Computed values

wurtzite CdTe [P63mc]; Stillinger-Weber (force field); polycrystalline shear modulus in the Voigt-Reuss-Hill approximation: 19.95 GPa; E_Hill: 51.78 GPa; single-crystal elastic constant C11: 70.62 GPa; single-crystal elastic constant C12: 30.38 GPa; single-crystal elastic constant C13: 26.97 GPa; single-crystal elastic constant C33: 74.13 GPa; vs experiment: CdTe (F-43m): shear modulus 14.2 GPa, Young's modulus 38.4 GPa
ordered Cd0.2Hg0.8S [#160], -1.6% biaxial strain in the (0001) plane; PBEsol; unit-cell parameter a: 4.083 Å; lattice parameter c: 51.52 Å; mass per unit volume: 7.199 g/cm3; avg. NN distance rNN: 2.520 Å; distance from sulfur to the closest atom in its first coordination shell: 2.513 Å; maximum first-shell bond length around sulfur: 2.533 Å
BiFeO3 (bismuth iron oxide) [#161], at 5 GPa; PBEsol; volume per atom: 11.6 Å^3/atom; vs experiment: BiFeO3 (R3c) at ambient pressure: volume 12.48 Å³/atom (diffraction)
beta-trisilicon tetranitride, +0.8% uniaxial strain along [0001]; PBE; volume per atom: 10.7 Å^3/atom; vs experiment: unstrained Si3N4 (P63/m): volume 10.39 Å³/atom (200 K, diffraction)